Calculated properties

According to phonons alone in r²SCAN, at 300 K, YZr2N3 (P-3m1) has an electron MFP at 300 K (r²SCAN, incl. SOC correction if any) of 6.4 nm and a phonon contribution to the electrical resistivity at 300 K at the r2SCAN level, with any spin-orbit coupling (SOC) correction included of 18.89 micro-ohm cm.
At the r2SCAN meta-GGA level, the (105) surface of PrMn2Si2 (I4/mmm) shows a surface energy per unit area of 1.44 J/m2.
At the Meep, on r²SCAN+rVV10 level, Mg3Ni2Hg2 (Cmmm) shows a polarization extinction ratio (PER) of the wire grid at 365 nm of 25.4 dB and a wire-grid transmittance T at λ = 365 nm of 71 %.
According to r²SCANh, Tb3AuO6 (P-1) (remark: 4f levels left out) has a calculated VBM–CBM gap of 3.23 eV.
According to r2SCAN meta-GGA, the FeCo5 (10-13) surface (P-3m1) has a work function of 4.65 eV.
According to GGA-PBEsol, Ti2Si (I4/mmm) has a theoretical density of 4.59 g cm⁻³, an E_hull (compound itself excluded from the hull) of 331 meV/atom and a total density of states (TDOS) at EF of 1.02 per eV per atom.
At the r2SCAN meta-GGA level, ThPd (Cmcm) shows an atomic volume of 24.7 Å^3/atom. When ThPd (Pnma) is measured, the volume is 24.25 Å³/atom (diffraction).
At the at 0 K, r²SCAN+rVV10 level, AgMg2GaTe4 (I-42m) shows a maximum rij^S of 4.10 pm/V, a largest product of refractive index cubed and clamped Pockels coefficient of 72.1 pm/V and a maximum clamped electro-optic figure of merit n³r/ε (ε along the field) of 8.10 pm/V.
According to r2SCAN meta-GGA, the (010) surface of CrB-type HfAl (Cmcm) has a surface energy per unit area of 1.88 J/m2.
At the r²SCAN+rVV10 level, MgAl2Se2S2 (R-3m) shows an incompressibility of 38 GPa.
At the r2SCAN meta-GGA level, NaRh6As4 (P-6m2) shows an incompressibility of 181 GPa.
At the phonons alone in r²SCAN, at 300 K level, TmCuIn2 (I4/mmm) shows an electron MFP at 300 K (r²SCAN, incl. SOC correction if any) of 13.7 nm and an intrinsic (phonon-limited) resistivity ρ at 300 K of 13.38 micro-ohm cm.